Simulation summary

Q: What does OFR2 give for Rh2Ta (Cmmm, orthorhombic)?
A: The energy of formation is -0.59 eV per atom.

Q: What does PET-OMAD-S (machine-learned potential) give for Nb3Ta4 (P6/mmm, hexagonal)?
A: The energy of formation is 0.13 eV per atom.

Task: estimate the HSE06 result for CuRbCl2 (P4/nmm, tetragonal).
Answer: energy of formation -1.34 eV per atom

Q: What does SevenNet-l3i5 (machine-learned potential) give for Au2Pt3 (P-3m1, trigonal)?
A: The energy of formation is 0.05 eV per atom.

Q: What does r²SCAN+D3(BJ) give for W2Sr2BaO9 (R3m, rhombohedral) (remark: doubtful: it includes the strain energy of another functional's geometry)?
A: The energy of formation is -2.96 eV per atom.

Task: estimate the HSE06 result for ZnCu3W2 (P4/mmm, tetragonal) (remark: doubtful: it includes the strain energy of another functional's geometry).
Answer: energy of formation 0.29 eV per atom

Q: What does HSE06 give for TlAgTe (P4/nmm, tetragonal) (remark: doubtful: it includes the strain energy of another functional's geometry)?
A: The energy of formation is -0.29 eV per atom.
When TlAgTe (Pnma) is measured, the formation enthalpy is -64 kJ/mol, or -0.22 eV per atom (at 298 K, by electromotive force measurements).

Task: estimate the PBEsol+D3 result for chalcopyrite AlAgS2 (I-42d, tetragonal).
Answer: energy of formation -0.88 eV per atom

Q: What does r2SCAN give for In2Ga3Sb5 (R3m)?
A: The energy of formation is -0.21 eV per atom.

Task: estimate the PBEsol result for AuInSb2 (P-4m2, tetragonal).
Answer: energy of formation 0.08 eV per atom

Q: What does HSE06 give for Be3HgS2Te2 (P3m1, trigonal)?
A: The energy of formation is -0.53 eV per atom.

Q: What does r2SCAN give for TaCsOCl4 (C2, monoclinic)?
A: The energy of formation is -2.14 eV per atom.

Q: What does PET-OMAD-S (machine-learned potential) give for ZnSc3C (Pm-3m, cubic)?
A: The energy of formation is -0.48 eV per atom.

Q: What does PBEsol give for Sr3Ra3SO5 (Cm, monoclinic)?
A: The energy of formation is -2.41 eV per atom.

Task: estimate the PBEsol result for Zn3La2Ca (P4/mmm, tetragonal).
Answer: energy of formation -0.26 eV per atom

Task: estimate the PBEsol result for ZnMgTe2 (Pmn2_1, orthorhombic).
Answer: energy of formation -0.59 eV per atom

Task: estimate the PBEsol result for CrCoN2 (P6_3mc, hexagonal).
Answer: energy of formation -0.28 eV per atom

Q: What does optPBE-vdW give for Al2ZnCr (I-4m2, tetragonal)?
A: The energy of formation is -0.07 eV per atom.

Task: estimate the PET-OMat-S (machine-learned potential) result for BaSb (P-62m, hexagonal).
Answer: energy of formation -0.96 eV per atom

Task: estimate the optPBE-vdW result for NaLi3Be2S4 (Cm).
Answer: energy of formation -1.30 eV per atom

Task: estimate the PET-OMat-S (machine-learned potential) result for Cd2AuNi (R3m, rhombohedral).
Answer: energy of formation 0.09 eV per atom

Q: What does r2SCAN give for La2CaTe3 (P-3m1, trigonal)?
A: The energy of formation is -1.85 eV per atom.

Task: estimate the HSE06 result for Sn2AlGaRh4 (Pmmm, orthorhombic).
Answer: energy of formation -0.77 eV per atom

Task: estimate the PBEsol result for Rb3KF8 (Immm, orthorhombic).
Answer: energy of formation -1.71 eV per atom